Computed values

When 1T-TiS2 is calculated with HSE06+D3(BJ) (remark: without LO-TO splitting), the top zone-centre optical mode is 415 cm⁻¹.
We ran DFT-PBEsol on ScPdIn in Cmcm (remark: without LO-TO splitting) and found that its top zone-centre optical mode is 239 cm⁻¹.
We ran PET-OMAD-S (machine-learned potential) on L10 NbIr (-0.8% biaxial strain in the (110) plane) (remark: without LO-TO splitting) and found that its top zone-centre optical mode is 209 cm⁻¹.
When Y2Ag2Se3S in Cm is calculated with DFT-PBEsol (remark: without LO-TO splitting), the top zone-centre optical mode is 272 cm⁻¹.
We ran DFT-PBEsol on rhombohedral BiFeO3 in R3c (remark: without LO-TO splitting) and found that its top zone-centre optical mode is 563 cm⁻¹. In experiments on it, the highest zone-centre phonon is 598.84 cm⁻¹ (R3c, E mode, highest Raman-active mode).
We ran rVV10 on CCl2F2 in Fdd2 (at 1.5 GPa) (remark: without LO-TO splitting) and found that its top zone-centre optical mode is 1027 cm⁻¹.
When ordered Si1.5Ge0.5C3 in Cm (+1.5% biaxial strain in the (100) plane, other dimensions held) is calculated with PET-MAD-S 1.6 (machine-learned potential) (remark: without LO-TO splitting), the top zone-centre optical mode is 957 cm⁻¹.
When 10H-SiC in P3m1 (at 8 GPa) is calculated with DFT (r2SCAN) (remark: without LO-TO splitting), the top zone-centre optical mode is 1000 cm⁻¹. Measurements on SiC (3C (zinc blende), F-43m) at ambient pressure find a highest zone-centre phonon of 797.5 cm⁻¹ (292 K, FTIR reflectance).
We ran HSE12 on Cu2As in Fm-3m (remark: without LO-TO splitting) and found that its top zone-centre optical mode is 199 cm⁻¹.
When Ti3N4 in C2/m is calculated with MACE-MPA-0 (machine-learned potential) (remark: without LO-TO splitting), the top zone-centre optical mode is 724 cm⁻¹.
We ran DFT-PBEsol on MgLaAgSi2 in I-4m2 (remark: without LO-TO splitting) and found that its top zone-centre optical mode is 424 cm⁻¹.
When TiAgF6 in P-1 (+0.5% biaxial strain in the (001) plane) is calculated with MACE-MPA-0 (machine-learned potential) (remark: without LO-TO splitting), the top zone-centre optical mode is 601 cm⁻¹.
When CuZnGe in F-43m (on the lattice of AuZnGe) is calculated with vdW-DF3-opt1 (remark: without LO-TO splitting), the top zone-centre optical mode is 131 cm⁻¹.
When ordered Zn0.5Cd0.5P2 in Pc (+4.5% shear strain between [010] and [001]) is calculated with DFT-PBEsol (remark: without LO-TO splitting), the top zone-centre optical mode is 466 cm⁻¹.
When RbMgAuSe2 in P2/c (on the lattice of KMgAuSe2) is calculated with DFT-PBEsol (remark: without LO-TO splitting), the top zone-centre optical mode is 315 cm⁻¹.
When Pt2Pd2Cd in Immm is calculated with DFT-PBEsol (remark: without LO-TO splitting), the top zone-centre optical mode is 191 cm⁻¹.
When WCuPtNi in I-4m2 is calculated with PET-OMat-S (machine-learned potential) (remark: without LO-TO splitting), the top zone-centre optical mode is 217 cm⁻¹.
When HfFeIrIn in F-43m (-2.4% biaxial strain in the (110) plane) is calculated with DFT-PBEsol (remark: without LO-TO splitting), the top zone-centre optical mode is 241 cm⁻¹.
When Ni2CuGa in P4/mmm is calculated with DFT-PBEsol (remark: without LO-TO splitting), the top zone-centre optical mode is 279 cm⁻¹.
We ran PET-OMAD-S (machine-learned potential) on A15 Mo3Pt (remark: without LO-TO splitting) and found that its top zone-centre optical mode is 246 cm⁻¹.
When alpha′-Ag3In in Pm-3m is calculated with WC (remark: without LO-TO splitting), the top zone-centre optical mode is 165 cm⁻¹.
When NiAs-type AlAs (+2% uniaxial strain along [0001]) is calculated with DFT (LDA) (remark: without LO-TO splitting), the top zone-centre optical mode is 357 cm⁻¹. Measurements on unstrained AlAs (zinc blende, F-43m) find a highest zone-centre phonon of 363 cm⁻¹ (Raman).
We ran PET-OMAD-S (machine-learned potential) on ordered Ga0.25Al0.75Sb in Cm (remark: without LO-TO splitting) and found that its top zone-centre optical mode is 324 cm⁻¹.
When Zr4CN in Cmmm (-2% biaxial strain in the (010) plane) is calculated with DFT (r2SCAN) (remark: without LO-TO splitting), the top zone-centre optical mode is 603 cm⁻¹.